DFT results

tetragonal ordered Mg0.25Cd0.5Zn0.25Se (P-42m), V_{Zn}× defect, 32-atom cell, μ_i = μ_i(pure element) by PBEsol → formation energy 3.6 eV
tetragonal PrZnSbO (P4/nmm) by PBEsol → volume 20 Å³ per atom
MgSc2RuC (P4/mmm), neutral Mg interstitial, 30-atom cell by GAM → density of states within about 0.4 eV of the Fermi level 0.499 states/eV per atom
tetragonal RbCl2 (I4/mmm), Se_{Cl} defect (6-fold site), sublattice concentration 1/20 by v2-sregTM → net spin moment of the cell 1.03 μB, largest spin moment on one atom 0.422 μB
monoclinic FeBi2F8 (C2/m), (110) surface plane, t_film = 11.5 Å by WC → magnetic moment 0.4 μB per atom
monoclinic NbPt6Ni2 (C2/m) by PBEsol → bulk modulus 268 GPa
tetragonal LaPdAuSn2 (P4/nmm), (100) surface plane, t_film = 6.9 Å by PBEsol → density of states within about 0.2 eV of the Fermi level 0.807 states/eV per atom
monoclinic Cu2SiS3 (Cm), As_{S} defect (next to 3 Cu and 1 Si), sublattice concentration 1/18 by HSE06 → calculated widest gap near the Fermi level 1.736 eV, calculated gap between filled and empty levels 0.000 eV; vs measured: undoped Cu2SiS3 (phase not stated): band gap = 2.56 eV
trigonal Sr2RhGa6 (P-3m1), (10-10) surface plane, t_film = 5.2 Å by PBEsol → work function 2.7 eV
triclinic Sb2SeTe2 (P-1), isolated sheet, 2-layer slab by LDA → electron affinity 4.8 eV
monoclinic Nb2Co7 (C2/m), (001) surface plane, t_film = 11.7 Å by HSE03 → calculated band gap 0.0 eV
orthorhombic Cs4HBr3 (Cmmm), H_{i}× defect, 32-atom supercell by PBEsol → net spin moment of the cell 1 μB, largest spin moment on one atom 0.024 μB
MoRh2Al (P4/mmm), (110) surface, 9.9 Å film by HSE06 (remark: doubtful: it includes the strain energy of another functional's geometry) → surface energy 2.7 J/m²
hexagonal LaPdPb (P-62m), (10-10) surface plane, t_film = 20.1 Å by r2SCAN → density of states within about 0.2 eV of the Fermi level 0.452 states/eV per atom
1T-vanadium(IV) sulfide (P-3m1) by r2SCAN+D3(BJ) → lattice constant a 3.245 Å, lattice constant c 5.704 Å; vs measured: a = 3.221, c = 5.755 Å (octahedral coordination)
tetragonal Ir2CoZn (P4mm) by PBEsol → lattice constant a 2.693 Å, lattice constant c 7.121 Å, density 16.36 g/cm³, mean distance to the nearest neighbour 2.572 Å, shortest distance between two atoms 2.535 Å
monoclinic MoPt4Ni3 (C2/m), Pt_{Ni}× defect (next to 4 Ni and 8 Pt), 32-atom cell, μ_i = μ_i(pure element) by PBEsol (remark: doubtful: it relaxed to a cell whose proportions differ from the given one's by over 8%) → formation energy 0.2 eV
tetragonal CaCoPdGe2 (I-4m2), (100) surface plane, t_film = 6.1 Å by TASK → density of states within about 0.2 eV of the Fermi level 0.501 states/eV per atom, spin polarisation near the Fermi level -16.16 %
monoclinic Ni2CuAl4 (C2/m), Pd_{Ni} defect (site 2 of 2), 25% Pd-doped by HSE06 → density of states within about 0.4 eV of the Fermi level 0.234 states/eV per atom
monoclinic Cd4SnS3Te2 (Cm), V_{Cd}× defect (site 4 of 4), 30-atom supercell by r2SCAN → mean outward shift of the defect site's first shell of neighbours 0.130 Å, largest shift of a host atom 0.310 Å
tetragonal LaCu2GaSn (P4/nmm), (100) surface plane, t_film = 6.6 Å by SevenNet-0 (machine-learned potential) (remark: doubtful: the cells may differ in a second way, such as a distortion that only some of them made, so their differences needn't come from the stated change) → surface energy 0.9 J/m²
V5Si3 (I4/mcm), (101) surface, 10.4 Å film by HSEsol → calculated band gap 0.0 eV; vs measured: bulk V5Si3 (I4/mcm): band gap = 0 eV (metallic, no gap)
rhombohedral Hf3N (R-3c) by LDA → density of states within about 0.2 eV of the Fermi level 0.719 states/eV per atom
rhombohedral Sr2IrZn (R3m), La_{Sr} defect (site 1 of 2), sublattice concentration 1/14 by GAM → density of states within about 0.4 eV of the Fermi level 0.618 states/eV per atom
NbV4B6 (Cmmm) by PBEsol → lattice constant a 2.997 Å, lattice constant b 21.30 Å, lattice constant c 3.088 Å
orthorhombic barium cobaltate (Cmcm), (100) surface plane, t_film = 5.7 Å by PBEsol (remark: doubtful) → surface energy 0.6 J/m²
orthorhombic Mg2YIn3 (Cmmm), (100) surface plane, t_film = 9.0 Å by MS0 (remark: doubtful: it includes the strain energy of another functional's geometry) → surface energy 0.9 J/m²
monoclinic V2Ti2O7 (C2/m), (010) surface plane, t_film = 8.6 Å by PBEsol → surface energy 0.9 J/m²
LaH2Cl (C2/m) by HSE06+D3 → volume 17 Å³ per atom
hexagonal SrPdP (P-6m2), (11-20) surface plane, t_film = 6.1 Å by BLYP → calculated band gap 0.0 eV
Bi2Se2Te (Immm), (010) surface, 8.7 Å film by HISS+SOC → calculated smallest direct gap 0.574 eV; vs measured: bulk Bi2Se2Te (alloy, R-3m): band gap = 0.25 eV (ARPES at 10-80 K)
trigonal Ca3STe2 (P-3m1), (11-20) surface plane, t_film = 8.6 Å by r2SCAN → electron affinity 2.4 eV